r2SCAN meta-GGA gives Ta2O5 (Pmmn) an a-axis lattice constant of 3.836 Å, a unit-cell parameter b of 13.00 Å, a unit-cell edge length c of 3.876 Å and a D_calc of 7.590 g cm⁻³. In experiments on Ta2O5 (rhombic), the density is 8.2 g/cm³.
DFT (PBE) predicts that CaCoHg (Pmc21) has an a-axis lattice constant of 3.933 Å, a unit-cell parameter b of 8.642 Å and a unit-cell edge length c of 8.360 Å.
PBE+D3(BJ) gives NbW2MoSe8 (Pmm2) (+1.5% strain applied along the [001] axis) an a-axis lattice constant of 3.307 Å, a unit-cell parameter b of 12.60 Å, a unit-cell edge length c of 5.834 Å, a D_calc of 8.115 g cm⁻³, an average nearest-neighbour interatomic distance of 2.543 Å and a shortest Se–neighbor distance in the first coordination shell of 2.536 Å.
DFT (PBEsol) gives ScLuIn2O6 (P-3m1) (5 GPa) an a-axis lattice constant of 3.500 Å, a unit-cell edge length c of 12.06 Å, a D_calc of 7.077 g cm⁻³, an average nearest-neighbour interatomic distance of 2.096 Å and an avg. NN distance at the In site (5 neighbors) of 2.058 Å.
rVV10 gives NiI2 (C2/m) (-0.8% strain applied along the [100] axis) an a-axis lattice constant of 6.835 Å, a unit-cell parameter b of 3.998 Å, a unit-cell edge length c of 6.484 Å, a D_calc of 5.857 g cm⁻³, an average nearest-neighbour interatomic distance of 2.751 Å and a shortest I–neighbor distance in the first coordination shell of 2.751 Å. In experiments on NiI2 (C2/m), a = 6.765, b = 3.919 Å (quoted from Kuindersma, on the paper's own axes). In experiments on unstrained NiI2 (CdCl2 type, R-3m), the density is 5.834 g/cm³ (298 K).
r2SCAN meta-GGA predicts that TiTaCoAl3 (Amm2) ((010) in-plane biaxial strain of +1.5%) has an a-axis lattice constant of 4.006 Å, a unit-cell parameter b of 3.629 Å, a unit-cell edge length c of 12.32 Å, a D_calc of 6.835 g cm⁻³, an average nearest-neighbour interatomic distance of 2.634 Å and a shortest Ta–neighbor distance in the first coordination shell of 2.727 Å.
DFT (PBEsol) gives K2TaNbO6 (P4/mmm) (-0.5% biaxial strain in the (110) plane) an a-axis lattice constant of 3.985 Å, a unit-cell edge length c of 7.937 Å, a D_calc of 5.904 g cm⁻³, an average nearest-neighbour interatomic distance of 2.151 Å, a shortest K–neighbor distance in the first coordination shell of 2.805 Å and a distance from potassium to the furthest atom in its first coordination sphere of 2.830 Å.
r2SCAN meta-GGA gives BaHfGe2Cl (Cc) an a-axis lattice constant of 16.41 Å, a unit-cell parameter b of 5.391 Å, a unit-cell edge length c of 6.144 Å, a D_calc of 6.215 g cm⁻³, an average nearest-neighbour interatomic distance of 2.707 Å and a β angle of the conventional unit cell of 102.6 deg.